Simulation summary

| compound | space group | theory | cell volume per atom [A^3/atom] | experimental value |
|---|---|---|---|---|
| GaAsHBr | Pmn21 | r2SCAN+rVV10 | 22.7 | - |
| inverse spinel In2MgO4 | P4122 | HSEsol | 12.2 | - |
| V3Nb6O11 | C2 | r2SCAN+U | 11.8 | - |
| MnCrSi4 | Cmmm | r²SCAN | 11.6 | - |
| TlGe2PTe4 | R3m | r²SCAN | 28.8 | - |
| PtO2 | P63mc | HSE06+D3 | 11.4 | - |
| Ga3Ni8NbMg3Ge | Pm-3m | r²SCAN | 12.7 | - |
| TaTi2HfN4 | Cmcm | r²SCAN | 10.4 | - |
| SnGa2LiSb | R3m | r2SCAN+rVV10 | 24.1 | - |
| NiSr3O4 | Cmcm | r2SCAN+rVV10 | 14.5 | - |
| AlHgCsSe3 | P21/c | r²SCAN | 33.9 | - |
| CdAg2P8 | P21/c | r2SCAN+rVV10 | 19.4 | - |
| ScMgN2 | R-3m | r²SCAN | 11.0 | - |
| KLiMgSiS4 | Pca21 | r2SCAN+rVV10 | 22.0 | - |
| AlMg2B4O | R-3m | r²SCAN | 9.6 | - |
| Ru4ThAs10P2 | Imm2 | r²SCAN | 17.8 | - |
| ZrTa4N6 | P6322 | r²SCAN | 11.3 | - |
| CsBrCl2 | P63/mmc | HSE06+D3 | 31.8 | - |
| BeCuF4 | P21/c | r2SCAN+U+rVV10 | 11.1 | - |
| AlZn3 | R-3m | r²SCAN | 14.8 | - |
| Ge2SbSe2 | R3m | HSE06+D3 | 24.8 | - |
| RhFeLa2O6 | P21/c | r²SCAN | 12.3 | - |
| SrLiPO4 | P31c | r²SCAN | 12.6 | - |
| Be3N2 | P213 | r2SCAN+rVV10 | 6.8 | Be3N2 (Ia-3): volume 6.75 Å³/atom (diffraction) |